First-principles data

orthorhombic BiCu3O2(SeO3)2Cl (Pmmn) by RPBE → static dielectric constant 21
cubic Ba2ZnWO6 (Fm-3m) by PBE0 → static dielectric constant 36; vs experiment: static permittivity 29.1 (ceramic, at 6.8 GHz, sintered at 1330 C)
Ca3Ga3TaSi2O14 (P321) by r²SCAN+rVV10 → static dielectric constant 24; vs experiment: static permittivity 17.5 (in the basal plane, impedance)
Na2MoO4 (Fd-3m) by PBE+U → static dielectric constant 7; vs experiment: static permittivity 4.1 (α, ceramic, at 13.394 GHz, sintered at 660 °C)
diopside (CaMgSi2O6) (C2/c) by r2SCAN → static dielectric constant 8; vs experiment: static permittivity 8.6 (diopside, at 1 MHz)
triclinic Ag2Mo2O7 by PBEsol → static dielectric constant 21; vs experiment: static permittivity 13.3 (ceramic, microwave frequency, sintered at 460 °C)
orthorhombic BaMgF4 (Cmc21) by revPBE → static dielectric constant 14; vs experiment: BaMgF4 (Cmc21): static permittivity 10 (film)
rocksalt KBr (Fm-3m) by r²SCAN+rVV10 → static dielectric constant 5; vs experiment: static permittivity 4.9 (B1, 100 Hz to 10 GHz)